BiMo2O7(O3) (P21/m): theory against experiment

Volume: calculated: r²SCAN+rVV10 14.05 Å³/atom | lab: 14.95 Å³/atom (diffraction)